First-principles data

We ran r2SCAN meta-GGA on CsRb2Ag3As2 (space group R-3m) (-4.5% biaxial strain in the (0001) plane) and found that its theoretical direct band gap is 1.272 eV.

When WCu3Al2 (space group P63/mmc) is calculated with DFT (PBEsol), the elastic tensor component C33 is 288.4 GPa, the elastic tensor component C44 is 43.19 GPa, the ν_VRH is 0.339, the polycrystalline longitudinal elastic wave velocity vl is 5.227 km s⁻¹, the transverse acoustic velocity vT in polycrystalline form is 2.579 km s⁻¹ and the Debye characteristic temperature from elastic data is 365.6 K.

When WMoSSe₂Te (space group P3m1) (ε_biax = +1% in the (0001) plane) is calculated with BEEF-vdW, the volume per atom is 22.9 Å^3/atom.

We ran r2SCAN meta-GGA on CdCr₂VO₆ (space group R3) (12% unlike-species pairs, R3 ordering) and found that its maximum local spin moment is 2.587 Bohr magnetons.

When Ga₃As₂Sb (space group Immm) (lattice parameters set to In₃As₂Sb values) is calculated with DFT (PBEsol), the DOS within ~0.2 eV of EF is 0.623 states/eV per atom.

When Ag₃ScGa₂Se₆ (space group I-4) is calculated with DFT (PBEsol), the volume per atom is 25.1 Å^3/atom.

We ran HSE06+D3 on ZrTeSe₄ (space group C2/m) (ε_biax = +1.5% in the (100) plane) and found that its conduction-band effective mass is 0.16 m0.

We ran PET-OMAD-S (machine-learned potential) on La4FeCuCo2Ge8 (space group Cm) and found that its volume per atom is 18.9 Å^3/atom.

We ran MACE-MPA-0 (machine-learned potential) on Y₆CAs₂S₃ (space group C2/m) and found that its lowest optical phonon frequency at Γ (imaginary shown as negative) is 77.50 1/cm.

We ran DFT-LDA on Hf2S2SeTe (space group Cm) (at 1 GPa) and found that its DOS within ~0.2 eV of EF is 0.108 states/eV per atom.

When Ti₂Cr₂CN₃ (space group Cmm2) is calculated with r2SCAN meta-GGA, the largest Cr–ligand distance in the first coordination shell is 2.145 Å.

We ran MACE-MPA-0 (machine-learned potential) on B₅PAs₃Sb (space group R3m) (ε_biax = +2% in the (10-10) plane) and found that its E_strained − E_unstrained is 9.870 meV per atom and its average in-plane normal stress (+ tensile, − compressive) is 5.356 GPa.

When ScCrFe₂C (space group P4/mmm) is calculated with HSE06 hybrid DFT, the theoretical E_gap is 0.00 eV.

When In₆GaBi (space group P4/mmm) is calculated with LAK, the DOS within ~0.2 eV of EF is 0.443 states/eV per atom.

We ran HISS on CSe2 (space group Cmce) (at 3 GPa) and found that its theoretical direct band gap is 2.296 eV and its mh* (harmonic average over directions) is 0.440 m0.

When AgCuS (space group Cmcm) (-1% biaxial strain in the (001) plane) is calculated with PBEsol+D3 (remark: doubtful: it relaxed to a cell whose proportions differ from the given one's by over 8%), the theoretical E_gap is 0.61 eV. Experimentally, unstrained AgCuS (room-temperature orthorhombic (beta), Cmc21) has a band gap of 0.9 eV (optical diffuse reflectance).

When CrAs₂ (space group Cmc2₁) is calculated with r2SCAN meta-GGA, the volume per atom is 15.3 Å^3/atom.

We ran MS-B86bl on Ru2AgCu5 (space group P3m1) (+3% uniaxial strain along [0001], other dimensions held) and found that its DOS within ~0.2 eV of EF is 0.763 states/eV per atom, its E_strained − E_unstrained is 6.795 meV per atom and its σ (uniaxial, tension positive) is 7.563 GPa.

We ran r²SCAN+rVV10 on GeClBr (space group C2/m) and found that its conduction-band effective mass is 0.46 m0.

When Fe₂MnPd (space group Fm-3m) is calculated with HSE06 hybrid DFT (remark: doubtful: the cells may be in different spin or electronic states, so their differences needn't come from the stated change; without LO-TO splitting), the highest phonon wavenumber at q = 0 (without LO–TO splitting) is 226 1/cm.

When SrAsH (space group R3m) (ε_biax = -1.5% in the (0001) plane) is calculated with B1WC, the lowest photon energy hν with α ≥ 10 μm⁻¹ is 2.611 eV, the optical reflectivity at a wavelength of 589 nm is 22.57 %, the index of refraction at 589 nm is 2.810, the optical constant k at λ = 589 nm is 0.000, the index of refraction at 193 nm is 2.372 and the optical constant k at λ = 193 nm is 1.414.

When ZrMo3Se2Te6 (space group P3m1) is calculated with rev-vdW-DF2, the volume per atom is 25.1 Å^3/atom.

When CS2 (space group R-3c) is calculated with r²SCAN+D3(BJ), the volume per atom is 26.0 Å^3/atom.

When Sc₄GeSe₃ (space group P2/c) (ε_biax = -1% in the (001) plane) is calculated with r2SCAN meta-GGA, the DOS within ~0.4 eV of EF is 0.418 states/eV per atom, the E_strained − E_unstrained is 2.007 meV per atom and the average in-plane normal stress (+ tensile, − compressive) is -1.477 GPa.

When Ni₃CuAl₆ (space group P3m1) is calculated with SOGGA, the DOS within ~0.2 eV of EF is 0.236 states/eV per atom.

We ran WC on Fe₃NiN₄ (space group P-43m) and found that its DOS within ~0.2 eV of EF is 0.601 states/eV per atom.

We ran revTPSS on CoSi2 (space group C2/m) (remark: doubtful: it includes the strain energy of another functional's geometry) and found that its ΔEf is -0.46 eV per atom. In the lab, CoSi2 (Fm-3m) shows a formation enthalpy of -24.6 kcal/mol, or -0.356 eV/atom (298 K).

We ran HSE06 hybrid DFT on GeSi7C2 (space group Imm2) (+2.25% shear strain between [010] and [001]) and found that its theoretical E_gap is 0.00 eV.

We ran r2SCAN meta-GGA on CaIrO3-type Al₂O₃ (3 GPa) and found that its mh* (harmonic average over directions) is 1.056 m0.

We ran DFT (PBEsol) on SiO2 (space group P6222) (+1.6% uniaxial strain along [0001]) and found that its conduction-band effective mass is 0.53 m0. As measured, SiO2 (amorphous) has an electron mass of 0.5 m_e (film, tunnelling effective mass, thermally grown thin oxide, Fowler-Nordheim tunnelling).

We ran DFT (PBEsol) on NdCuSn3 (space group I4mm) (remark: not the ground state) and found that its maximum local spin moment is 3.291 Bohr magnetons.

When UFe₄Al (space group F-43m) is calculated with DFT (PBEsol) (remark: doubtful), the volume per atom is 13.1 Å^3/atom.